Calculated properties

| Crystal | Symmetry | System | Theory | Result | measured |
|---|---|---|---|---|---|
| monoclinic Y2GaTe | C2/c | - | r2SCAN meta-GGA | lattice constant a 4.366 Å; lattice constant b 23.29 Å; lattice constant c 4.174 Å | - |
| rhombohedral IrNi3GeSi3 | R3 | - | r2SCAN meta-GGA | lattice constant a 6.464 Å; lattice constant c 8.012 Å; density 9.025 g/cm³; mean distance to the nearest neighbour 2.392 Å; mean distance from Ir to its 13 nearest neighbours 2.654 Å | - |
| Mg2SiO4 | Fd-3m | Ru substituting for Mg, 1 in 8 | HSE06 hybrid DFT | lattice constant a 5.719 Å; lattice constant c 8.081 Å; mean distance from the doped site to its 6 nearest neighbours 2.113 Å; change in volume per atom 0.984 % | - |
| orthorhombic MgHfSb | Fmmm | - | r2SCAN meta-GGA | lattice constant a 6.105 Å; lattice constant b 6.122 Å; lattice constant c 14.75 Å; density 7.820 g/cm³; mean distance to the nearest neighbour 2.942 Å; mean distance from Sb to its 9 nearest neighbours 3.031 Å | - |
| rhombohedral Lu2C3N6 | R32 | P-for-N substitution, 1 in 24 | HSE06 hybrid DFT | lattice constant a 6.300 Å; lattice constant c 14.91 Å; mean distance from the doped site to its nearest neighbour 1.669 Å; change in volume per atom 0.744 % | - |
| orthorhombic MgSiN2 | Pna21 | - | r2SCAN meta-GGA | lattice constant a 5.269 Å; lattice constant b 6.447 Å; lattice constant c 4.982 Å | a = 5.271, b = 6.469, c = 4.984 Å (10 K, time-of-flight neutron powder diffraction, on the paper's own axes) |
| tetragonal ThNAt | P4/nmm | Ge-for-N substitution, 1 in 8 | r2SCAN+D3(BJ) | lattice constant a 4.215 Å; lattice constant c 9.620 Å; mean distance from the doped site to its 4 nearest neighbours 2.640 Å; change in volume per atom 3.395 % | - |
| monoclinic SrGeBr4 | C2 | - | r2SCAN+rVV10 | lattice constant a 12.37 Å; lattice constant b 4.479 Å; lattice constant c 7.395 Å | - |